First-principles data

DFT-PBEsol gives zinc(II) oxide [P3m1] (+1.2% biaxial strain in the (0001) plane) (remark: without LO-TO splitting) a top optical phonon of 529 cm⁻¹. Measurements on ZnO (P63mc) find a highest zone-centre phonon of 552 cm⁻¹ (the silent B1 mode, at 10 K, by inelastic neutron scattering, on a single crystal).
DFT-PBEsol predicts that AlIn₃N₂PAs [P1] (remark: without LO-TO splitting) has a top optical phonon of 644 cm⁻¹.
HSE06+D3(BJ) gives H₄SnP₂F₂ [C2/m] (-1% biaxial strain in the (001) plane) (remark: without LO-TO splitting) a top optical phonon of 2522 cm⁻¹.
rVV10 predicts that Sn₂HfTe₆ [C2/m] (on the lattice of Sn2TiTe6) (remark: without LO-TO splitting) has a top optical phonon of 157 cm⁻¹.
PET-OMAD-S (machine-learned potential) gives Sc₂TaNbSe₈ [C2] (remark: without LO-TO splitting) a top optical phonon of 268 cm⁻¹.
HISS gives Mn₂FeIn [P4/mmm] (remark: doubtful: this method may have relaxed the cell to another structure than the given one; without LO-TO splitting) a top optical phonon of 217 cm⁻¹.
DFT-PBEsol gives MgCd₃Hg₂S₆ [P3m1] (remark: without LO-TO splitting) a top optical phonon of 357 cm⁻¹.
DFT-PBEsol predicts that FeCoB2 [Imm2] (remark: without LO-TO splitting) has a top optical phonon of 900 cm⁻¹.
DFT-PBEsol gives chalcopyrite zinc silicon nitride (remark: without LO-TO splitting) a top optical phonon of 879 cm⁻¹.
DFT-r2SCAN predicts that strontium stannate [R-3c] (remark: without LO-TO splitting) has a top optical phonon of 767 cm⁻¹.
HSEsol gives Ba₃Cd₃SbAs₂H₃ [R3] (remark: without LO-TO splitting) a top optical phonon of 1083 cm⁻¹.
MACE-MPA-0 (machine-learned potential) predicts that ScNi₂B₂ [C2/c] (remark: without LO-TO splitting) has a top optical phonon of 780 cm⁻¹.